DFT results

When RbNa₂TeF (space group P4/mmm, No. 123) is calculated with PBEsol, the cell volume per atom is 25.5 A^3/atom.
We ran r²SCAN on SrCuGe₂Si (space group I4mm, No. 107) and found that its cell volume per atom is 19.2 A^3/atom.
We ran vdW-DF-cx on Zr₆WPt (space group I4/mmm, No. 139) (at 4.5 GPa) and found that its cell volume per atom is 19.5 A^3/atom.
When Hf₂As₃S (space group P4mm, No. 99) is calculated with r²SCAN, the cell volume per atom is 18.5 A^3/atom.
We ran r²SCAN on MgCN₂ (space group R-3m, No. 166) (-1.6% uniaxial strain along [11-20]) and found that its cell volume per atom is 10.7 A^3/atom.
When ZnMoS₄ (space group P2/c, No. 13) is calculated with r2SCAN+rVV10, the cell volume per atom is 20.4 A^3/atom.
We ran PET-OMat-S+D3(BJ) (machine-learned potential) on CsCdP (space group P4/nmm) and found that its cell volume per atom is 29.0 A^3/atom.
We ran BEEF-vdW on IrPtRh₂ (space group P2/m, No. 10) and found that its cell volume per atom is 14.8 A^3/atom.
When LaZn₂GaAl (space group Imm2, No. 44) is calculated with PBEsol, the cell volume per atom is 19.1 A^3/atom.
When K₂TeI₆ (space group Fm-3m, No. 225) is calculated with PET-MAD-S 1.6 (machine-learned potential), the cell volume per atom is 43.7 A^3/atom.
When WCo₂Cu (space group I4/mmm, No. 139) is calculated with r²SCAN, the cell volume per atom is 11.7 A^3/atom.
When CdP₄ (space group P2₁/c, No. 14) is calculated with PBEsol, the cell volume per atom is 20.1 A^3/atom. Measurements on CdP4 (P21/c) find a volume of 20.67 Å³/atom (diffraction).
We ran BLYP on TiRhCu (space group C2/c) and found that its cell volume per atom is 14.8 A^3/atom.
We ran PET-MAD-S 1.6 (machine-learned potential) on LuCu₄In (space group F-43m, No. 216) and found that its cell volume per atom is 14.8 A^3/atom.
We ran PBEsol on BaSn2O3 (space group C2/c) and found that its cell volume per atom is 20.3 A^3/atom.
When SrC2 (space group C2/m) is calculated with r²SCAN, the cell volume per atom is 19.3 A^3/atom. In experiments on SrC2 (I4/mmm), the volume is 19.09 Å³/atom (diffraction).